Calculated properties

With GGA-PBEsol, we obtain for SrTiNi2Bi2 (space group R3m) (+1.6% biaxial strain in the (0001) plane) a lattice constant a of 4.441 Å, a lattice parameter c of 23.52 Å, a calculated density of 8.320 g/cm3, an average nearest-neighbour interatomic distance of 2.568 Å, a minimum first-shell distance around Ti of 2.267 Å and a first-shell Ti bond distance (max.) of 2.267 Å. With GGA-PBE, we obtain for BiCuSeO (space group P4/nmm) a calculated smallest direct gap of 0.310 eV. With r²SCAN+rVV10, we obtain for GeHf2N4 (space group I-42d) a direction-averaged hole mass mh (harmonic mean) of 0.852 m0. Calculations on ordered Ba0.5Ca0.5ZrO3 (space group Pm) with revTPSS (remark: doubtful: it includes the strain energy of another functional's geometry) yield a ΔEf of -3.3 eV atom⁻¹. Calculations on Li2Ni3SbO8 (space group R-3m) with GGA-PBEsol yield a lattice constant a of 5.781 Å, a lattice parameter c of 14.62 Å, a calculated density of 5.178 g/cm3 and an average nearest-neighbour interatomic distance of 1.925 Å. Calculations on ordered Zr0.5Ti0.5Si0.5Ge0.5 (space group Pm) (ε_[010] = +0.8%, uniaxial) with SevenNet-l3i5 (machine-learned potential) yield an E_strain of 0.382 meV per atom and a uniaxial stress (+ tensile, − compressive) of 0.885 GPa. Experiment gives unstrained ZrN (cubic rocksalt, Fm-3m) a bulk modulus of 249 GPa. Calculations on zirconium nitride (space group Fm-3m) (in the unit cell of TiN) with RPBE yield a B0 of 584 GPa. With GGA-PBE, we obtain for ordered Mg0.25Cd0.75Te (space group P3m1) (ε_[11-20] = +2%, uniaxial) a V/N of 36 Å³ per atom. With LDA, we obtain for ordered KTa0.5Nb0.5O3 (space group R3m) (ε_biax = -1.5% in the (0001) plane) (remark: doubtful) an average nearest-neighbour interatomic distance of 2.071 Å, a minimum first-shell distance around K of 2.738 Å, a first-shell K bond distance (max.) of 2.864 Å and a lattice strain perpendicular to the (0001) planes of 1.157 %. In experiments on Ge (Fd-3m), the shear modulus is 54.5 GPa (isotropic aggregate from single-crystal data) and the Young's modulus is 132 GPa. Calculations on simple cubic Ge (space group Pm-3m) with GGA-PBEsol yield a mean density of states in a window of roughly ±0.2 eV centred on EF of 0.459 states/eV per atom, a Fermi-surface average of vF of 14.29 10⁵ m/s, an isotropic shear modulus μ (Hill approximation) of 25.95 GPa, a polycrystalline Young's modulus (Hill) of 70.23 GPa, a C11 of 167.7 GPa and a C12 of 35.73 GPa. With PET-MAD-S 1.6+D3(BJ) (machine-learned potential), we obtain for titanium nitride fluoride (space group F-43m) (in the unit cell of HfNF) a frequency of the lowest Γ-point optical mode (negative values denote imaginary frequencies) of -191.1 cm⁻¹. Calculations on Cd4HgTe5 (space group Imm2) with r²SCAN yield a V/N of 35 Å³ per atom. With r²SCAN, we obtain for CoRuCu4 (space group P4/mmm) a Fermi-level density of states of 0.647 states/eV per atom, a spin polarization near the Fermi level of -47.44 % and a largest single-site spin moment (m_max) of 2.015 μ_B. With PBE+SOC, we obtain for tetragonal zirconia (at 5 gigapascals) a CBM effective mass of 0.76 m0. With revPBE+SOC, we obtain for CrNbS4 (space group P-6m2) (at 8 GPa) (remark: doubtful) a mean density of states in a window of roughly ±0.2 eV centred on EF of 0.439 states/eV per atom. Calculations on Sr2Ag2CTe (space group P-6m2) with LDA (remark: doubtful) yield a mean density of states in a window of roughly ±0.2 eV centred on EF of 0.055 states/eV per atom. With PET-MAD-S 1.6 (machine-learned potential), we obtain for YAl2GaN4 (space group Cmmm) a ΔEf of -1.0 eV atom⁻¹. Calculations on Si7C (space group P3m1) (in the unit cell of Ge7C) with r²SCAN yield a mean density of states in a window of roughly ±0.2 eV centred on EF of 0.054 states/eV per atom. In the lab, YPtSb (F-43m) shows a = 6.532 Å (powder). Calculations on half-Heusler yttrium platinum antimonide with GGA-PBE yield a calculated density of 9.306 g/cm3, an average nearest-neighbour interatomic distance of 2.865 Å, a lattice constant a of 6.616 Å and an average Y-site bond length (4 nearest neighbors) of 2.865 Å. Calculations on ordered Hf0.5Ti0.5Br4 (space group P2) with r²SCAN (remark: doubtful: it includes the strain energy of another functional's geometry) yield a ΔEf of -1.6 eV atom⁻¹. Experimentally, ZnSe (F-43m) has a Poisson's ratio of 0.29, a longitudinal speed of sound of 4.37 km/s, a transverse speed of sound of 2.46 km/s and a Debye temperature of 273 K (from elastic constants, from measured elastic constants). Calculations on wurtzite zinc selenide with GGA-PBE yield a C33 of 111.8 GPa, a C44 of 22.62 GPa, a νH of 0.296, a longitudinal acoustic velocity (polycrystalline average) of 4.275 km s⁻¹, an aggregate shear-wave velocity VS of 2.303 km s⁻¹ and a ΘD (elastic) of 266.6 K. Calculations on CoRh (space group P4/mmm) (at 3 gigapascals) with GGA-PBE yield a mean density of states in a window of roughly ±0.2 eV centred on EF of 1.220 states/eV per atom, a spin polarization near the Fermi level of -29.91 % and a largest single-site spin moment (m_max) of 1.839 μ_B. With GGA-PBEsol, we obtain for BaCa2F6 (space group P-3m1) (P-3m1 configuration, 17% heteroatomic pairs) a V/N of 15 Å³ per atom. With HSE, we obtain for GaAl2Sb3 (space group Cc) a calculated band-gap energy of 1.6 eV. Calculations on SbSBr (space group Pnma) (+2.4% biaxial strain in the (100) plane) with r²SCAN+D3(BJ) (remark: doubtful: the k-points may have missed a band edge, or a crossing of bands) yield a CBM effective mass of 0.43 m0. Calculations on RuCo3PtSi10 (space group Imm2) with r²SCAN yield a calculated density of 6.136 g/cm3, an average nearest-neighbour interatomic distance of 2.316 Å, a lattice constant a of 3.800 Å, a b lattice parameter of 5.588 Å, a lattice parameter c of 19.21 Å and an average Pt-site bond length (8 nearest neighbors) of 2.480 Å. In experiments on Li7Sn2 (Cmmm), the volume is 17.84 Å³/atom (diffraction). Calculations on Li7Sn2 (space group Cmmm) with r²SCAN yield a V/N of 18 Å³ per atom. With GGA-PBEsol, we obtain for Au2SrSnO4 (space group P-3m1) (+3.6% biaxial strain in the (10-10) plane) a calculated band-gap energy of 0.0 eV. With RPBE, we obtain for RhNi2Al3 (space group P-3m1) a V/N of 13 Å³ per atom. With PET-OMAD-S (machine-learned potential), we obtain for ordered In0.5GaAl0.5O3 (space group R3) (R3 configuration, 50% heteroatomic pairs) an E_rel (reference: R3 ordering, 54% unlike pairs) of 10.54 meV per atom. Calculations on Be2MgZn2O5 (space group Cm) (-1.5% biaxial strain in the (001) plane) with GGA-PBEsol yield a calculated smallest direct gap of 2.280 eV. With MACE-MPA-0 (machine-learned potential), we obtain for Sc2TiSiO7 (space group Cm) (ε_[100] = -0.5%, uniaxial) an E_strain of 0.204 meV per atom and a uniaxial stress (+ tensile, − compressive) of -1.036 GPa.